beta-GaAlO3, +2.4% biaxial strain parallel to (010), zero out-of-plane strain by PBE -> mean NN distance 1.894 Å, shortest Al–neighbor distance in the first coordination shell 1.914 Å, maximum first-shell Al–neighbour separation r_max 2.057 Å
Li2ZrMoO4 (P-6m2), -1.5% biaxial strain parallel to (0001) by PBE -> electronic density of states near the Fermi level (within about 0.2 eV) 0.570 states/eV per atom
ordered Hf0.5Zr0.5Si0.5Ge0.5Te4, two-dimensional (2D) nanosheet, uniaxial Δa/a0 = +2%, with a the shortest lattice vector by optB88-vdW -> effective mass of electrons 0.35 m_0
ScLuAl2O6 (I-42m) by LDA -> reciprocal of the direction-averaged inverse hole effective mass 1.110 m_0
LuGaAl2O6 (R3) by PBE -> ρ 6.508 g/cm^3, mean NN distance 1.930 Å, lattice parameter a 5.107 Å, cell parameter along the c axis 13.38 Å, average nearest-neighbor distance at the 6-coordinate Ga site 2.048 Å
C15 YCo2 by PBEsol (remark: without LO-TO splitting) -> top zone-centre optical mode 250 cm^-1
ordered CdSn0.5Ge0.5O3 (R3), +1% biaxial strain parallel to (0001), zero out-of-plane strain by PBE -> effective mass of electrons 0.13 m_0
Mn2P2S3Se3 (R3), +0.5% biaxial strain in the (0001) plane by r2SCAN+rVV10 -> theoretical band gap Eg 1.72 eV
LiCo3C (Pm-3m), spin-paired calculation by LDA -> electronic density of states near the Fermi level (within about 0.2 eV) 1.532 states/eV per atom
B3 aluminium arsenide, -1% biaxial strain parallel to (001) by LAK -> mean atomic volume 23.3 Å^3/atom [expt.: unstrained AlAs (F-43m): volume 22.67 Å³/atom (diffraction)]
ZrSeTe, sheet, -1% biaxial strain in its plane by PBE -> electronic density of states near the Fermi level (within about 0.2 eV) 0.257 states/eV per atom, strain energy 2.373 meV/atom, avg. in-plane σ2D (tension > 0) -0.645 N/m
HgAlO2 (R-3m) by PBEsol -> electronic density of states near the Fermi level (within about 0.2 eV) 0.379 states/eV per atom, average band velocity magnitude at EF 3.623 10⁵ m/s
zinc-blende InAs (F-43m), -3% biaxial strain in the (001) plane, other dimensions held by revPBE+D3(BJ) -> strain energy 20.92 meV/atom, mean biaxial stress (tension positive) -4.228 GPa
Zn3CS (P3m1) by PBE -> electronic density of states near the Fermi level (within about 0.2 eV) 0.054 states/eV per atom
Ga3AlB2N6 (Cm), at 2.5 GPa by HSE06@PBE -> theoretical band gap Eg 4.18 eV
4H-carborundum (P63mc) by PBEsol (remark: without LO-TO splitting) -> top zone-centre optical mode 906 cm^-1 [expt.: SiC (3C (zinc blende), F-43m): highest zone-centre phonon 797.5 cm⁻¹ (292 K, FTIR reflectance)]
beta-Pb3P2O8 (R-3m), +3% biaxial strain parallel to (11-20) by HSE06@PBE -> theoretical Eg (direct) 4.685 eV
NaKO (F-43m) by PBEsol -> theoretical band gap Eg 1.80 eV
WMoS2Se2 (Cm), -1.5% biaxial strain in the (100) plane by PET-OMAD-S+D3(BJ) (machine-learned potential) -> strain energy 6.893 meV/atom, mean biaxial stress (tension positive) -4.315 GPa
ordered Hf0.5Zr0.5N (P-6m2), +1.5% biaxial strain parallel to (0001) by PBE -> lattice strain Δd/d0 of the (0001) planes -0.606 %
cubic Cs3Sb (Fm-3m), +2.4% biaxial strain in the (110) plane by HSE03 -> theoretical band gap Eg 0.89 eV [expt.: unstrained Cs3Sb (DO3, Fm-3m): band gap 1.6 eV]
CdAlTlTe4 (I-4) by SevenNet-l3i5 (machine-learned potential) -> C44 14.57 GPa, ν_VRH 0.286, vL (polycrystal) 2.586 km s⁻¹, transverse elastic wave velocity in the polycrystal 1.416 km s⁻¹, Debye temperature (elastic) 142.8 K
tritellurium dichloride (P21/c) by r2SCAN+D3(BJ) -> lattice parameter a 7.130 Å, b 8.683 Å, cell parameter along the c axis 11.35 Å, ρ 4.865 g/cm^3, mean NN distance 2.587 Å, angle β between the conventional lattice vectors a and c 118.2 deg [expt.: a = 7.039 Å (diffraction, on the paper's own axes), density 4.9 g/cm³ (pycnometry)]
titanium(IV) oxide (P3221), +0.8% biaxial strain parallel to (0001) by PBE+D2 -> theoretical band gap Eg 3.40 eV [expt.: unstrained TiO2 (phase not stated): band gap 3.03 eV (0 K)]